Simulation summary

Crystal & Symmetry & Case & Method & Remark & Result & experiment \\
\hline
KNaAgPS4 & I-4 & gap: HSE06, wavelength: 1064, thickness: 500 & DFT-r2SCAN & - & calculated Kane energy parameter of the lowest vertical band-to-band transition 0.00 eV & - \\
hexagonal AgAc₃GeO₇ & P6₃, hexagonal & - & DFT-r2SCAN & - & calculated lowest direct bandgap 2.29 eV & - \\
hexagonal CaLiBS₃ & P6̄2c, hexagonal & - & r²SCAN, static, by perturbation theory & - & static powder d_eff 6.00 pm/V; largest zero-frequency second-harmonic coefficient d for co-polarized fields 8.70 pm/V & - \\
cubic HgNa₃ & Fm3̄m, cubic & - & DFT-r2SCAN & - & mean atomic volume 27.7 Å3/atom & - \\
rhombohedral Sn₃Pt₃Nb₂ & R3m, rhombohedral & - & DFT-r2SCAN & - & magnetic moment per atom 0.00 μ_B/atom & - \\
monoclinic NbMoO₆H & Pc, monoclinic & - & DFT-r2SCAN & - & calculated energy band gap 3.00 eV & - \\
rhombohedral MgLi₂B₄ & R3̄m, rhombohedral & - & DFT-r2SCAN & - & E_f -0.18 eV atom⁻¹ & - \\
Ba2SrBiN & Amm2 & - & r²SCAN+rVV10 & - & mean atomic volume 31.8 Å3/atom & - \\
orthorhombic CaSr₂Ba₃O₆ & Pmm2, orthorhombic & - & DFT-r2SCAN & - & piezoelectric d coefficient for hydrostatic loading 7.7 pC/N; minimum principal strain per unit electric field along the polar axis -8.9 pC/N; maximum shear-mode piezoelectric charge coefficient 21.7 pC/N; k²_max (thickness-shear mode) 6.9 % & - \\
NaMoO3F & Pnma & - & DFT-HSE06 & - & calculated energy band gap 4.96 eV & - \\
NaSnBr3 & P63 & - & r²SCAN+rVV10 & - & magnetic moment per atom 0.00 μ_B/atom & - \\
orthorhombic MoUB₂ & Pnma, orthorhombic & - & DFT-r2SCAN & - & crystallographic density Dx 11.43 g/cm³; cohesion energy 6.25 eV atom⁻¹; DOS(EF) 0.681 per eV per atom & - \\
monoclinic NbS₂Cl₂ & Cc, monoclinic & - & r²SCAN+rVV10 & - & mean atomic volume 22.6 Å3/atom & NbS2Cl2 (C2/m): volume = 21.90 Å³/atom (diffraction) \\
Ta3Al5C2 & P-3m1 & - & DFT-r2SCAN & - & mean atomic volume 14.8 Å3/atom & - \\
monoclinic Cs₂Ge₂S₅ & C2/c, monoclinic & - & DFT-HSE06 & - & calculated energy band gap 3.67 eV & - \\
tetragonal AlGaCu₂Te₄ & I4̄2m, tetragonal & - & DFT-HSE06 & - & mean atomic volume 27.6 Å3/atom & - \\
tetragonal Co₄LaCaB₄ & P4/mmm, tetragonal & - & DFT-r2SCAN & - & crystallographic density Dx 5.95 g/cm³; energy relative to competing phases 3 meV/atom; cohesion energy 5.36 eV atom⁻¹; DOS(EF) 0.35 per eV per atom & - \\
monoclinic TlAuC₄N₄ & C2/m, monoclinic & gap: HSE06, wavelength: 589, thickness: 500 & an independent-particle absorption spectrum (r²SCAN, shifted to HSE06's gap) & on HSE06's gap & linear absorption coefficient at a wavelength of 589 nm 0.00 per μm; maximum theoretical power conversion efficiency (PCE) of a solar absorber layer 500 nm thick 0.0 %; n(589 nm) 1.79; birefringence (λ = 589 nm) 0.316; Abbe number Vd 30.1 & - \\
tetragonal AlTi₂ & I4/mmm, tetragonal & - & DFT-r2SCAN & - & mean atomic volume 16.6 Å3/atom & - \\
tetragonal In₂TlNaSe₄ & I422, tetragonal & - & r²SCAN+rVV10 & - & calculated lowest direct bandgap 2.30 eV & - \\
monoclinic Ga₂Sr₃Se₆ & C2/c, monoclinic & - & r²SCAN+rVV10 with independent particles and HSE06's gap & - & independent-particle electronic dielectric constant 5.62; Abbe number Vd 13.0; polarization anisotropy of the absorption onset 0.30 eV; maximum theoretical power conversion efficiency (PCE) of a solar absorber layer 500 nm thick 2.2 %; linear absorption coefficient at a wavelength of 589 nm 0.00 per μm & - \\
rhombohedral WS₂ & R3m, rhombohedral & - & a calculation of effective masses (r²SCAN on HSE06+D3's structure, without spin-orbit coupling) & - & mean hole effective mass mh* 0.57 mₑ; conduction-band density of states effective mass 1.69 mₑ; lightest principal electron mass 0.42 mₑ; maximum directional electron effective mass 0.59 mₑ; CB to CB+1 separation ΔE at the CBM k-point 1.41 eV; valence-band DOS effective mass 0.57 mₑ & WS2 (single layer, P63/mmc): hole mass = 0.39 m_e (monolayer, film, 300 K, parabolic fit of ARPES bands) \\
Y2WRuB4 & Pmn21 & - & DFT-r2SCAN & - & E_f -0.54 eV atom⁻¹ & - \\
orthorhombic Hg₂SrSb & Cmcm, orthorhombic & - & phonons alone in PBEsol, at 300 K & - & electron MFP at room temperature 6.2 nm & - \\